r2SCAN meta-GGA run on BaAsF10B (Pnma) (remark: has imaginary modes) finished: ε_∞ = 1.91, n = 1.38, birefringence = 0.004, R (below E_g) = 0.026, electronic part of the polarisability (α_el) = 11.0 Å³ per formula unit, wavenumber of the highest-lying longitudinal polar phonon = 1137 cm-1
r²SCAN+U and HSE06 run on SnV3O8 (Cm) finished: ε_∞ = 5.29, ionic part of the relative permittivity = 18.1, n = 2.30, birefringence = 0.307, R (below E_g) = 0.155, electronic part of the polarisability (α_el) = 20.5 Å³ per formula unit
r²SCAN and r²SCAN+rVV10 run on Bi4Mg5Ba (P-3m1) finished: ε_∞ = 12.5, ionic part of the relative permittivity = 11.0, n = 3.54, birefringence = 0.131, R (below E_g) = 0.313, electronic part of the polarisability (α_el) = 58.1 Å³ per formula unit
HSE06 hybrid DFT run on RhCuCaF6 (P42nm) finished: ε_∞ = 3.89, n = 1.97, birefringence = 0.101, R (below E_g) = 0.107, electronic part of the polarisability (α_el) = 14.1 Å³ per formula unit
HSE06 hybrid DFT run on NaAlAsO4F (C2/c) finished: ε_∞ = 2.61, n = 1.62, birefringence = 0.033, R (below E_g) = 0.056, electronic part of the polarisability (α_el) = 7.38 Å³ per formula unit [measured: refractive index 1.673 (durangite, at 589 nm), size of the birefringence 0.05 (durangite, single crystal, at 589 nm, approximate)]
HSE06 hybrid DFT run on CsTi(C2O4)2·5H2O (P21/m) finished: ε_∞ = 2.60, n = 1.61, birefringence = 0.265, R (below E_g) = 0.055, electronic part of the polarisability (α_el) = 23.3 Å³ per formula unit
HSE06 hybrid DFT run on 2H-SiC (P63mc) finished: ε_∞ = 6.44, n = 2.54, birefringence = 0.061, R (below E_g) = 0.189, electronic part of the polarisability (α_el) = 3.18 Å³ per formula unit [measured: electronic permittivity 6.51 (in the basal plane, long-wavelength limit of Cauchy fit to measured indices), refractive index 2.6686 (2H, at 500 nm); SiC (hexagonal (synthetic moissanite), P63mc): size of the birefringence 0.043 (single crystal, at 589 nm)]
r2SCAN meta-GGA run on γ-K2CO3 finished: ε_∞ = 2.29, ionic part of the relative permittivity = 3.89, n = 1.51, birefringence = 0.114, R (below E_g) = 0.042, electronic part of the polarisability (α_el) = 6.67 Å³ per formula unit [measured: refractive index 1.531 (monoclinic, at 589 nm)]
HSE06 hybrid DFT run on Ni2O7S (Pmn21) finished: ε_∞ = 3.43, n = 1.85, birefringence = 0.143, R (below E_g) = 0.089, electronic part of the polarisability (α_el) = 11.1 Å³ per formula unit
r2SCAN meta-GGA run on zinc blende GaP finished: ε_∞ = 9.36, ionic part of the relative permittivity = 2.02, n = 3.06, birefringence = 0.000, R (below E_g) = 0.257, electronic part of the polarisability (α_el) = 7.12 Å³ per formula unit [measured: electronic permittivity 9.1 (cubic), refractive index 3.31 (typical value)]
r2SCAN meta-GGA run on GaAgSiS4 (I-4) finished: ε_∞ = 5.46, ionic part of the relative permittivity = 2.72, n = 2.34, birefringence = 0.017, R (below E_g) = 0.160, electronic part of the polarisability (α_el) = 22.1 Å³ per formula unit
r2SCAN meta-GGA run on Al4CdP4Se (R3m) finished: ε_∞ = 7.21, ionic part of the relative permittivity = 2.51, n = 2.69, birefringence = 0.068, R (below E_g) = 0.209, electronic part of the polarisability (α_el) = 35.1 Å³ per formula unit
HSE06 hybrid DFT run on Sc(HCO2)3 (R-3c) finished: ε_∞ = 2.59, n = 1.61, birefringence = 0.254, R (below E_g) = 0.054, electronic part of the polarisability (α_el) = 11.6 Å³ per formula unit
HSE06 hybrid DFT run on Y2O4 (C2/m) finished: ε_∞ = 3.65, n = 1.91, birefringence = 0.126, R (below E_g) = 0.098, electronic part of the polarisability (α_el) = 8.64 Å³ per formula unit
HSE06 hybrid DFT run on CuLaBaSeS2 (Cmcm) finished: ε_∞ = 5.64, n = 2.37, birefringence = 0.178, R (below E_g) = 0.166, electronic part of the polarisability (α_el) = 22.8 Å³ per formula unit
HSE06 hybrid DFT run on VAgTeO6 (P-31c) finished: ε_∞ = 5.66, n = 2.38, birefringence = 0.378, R (below E_g) = 0.167, electronic part of the polarisability (α_el) = 16.5 Å³ per formula unit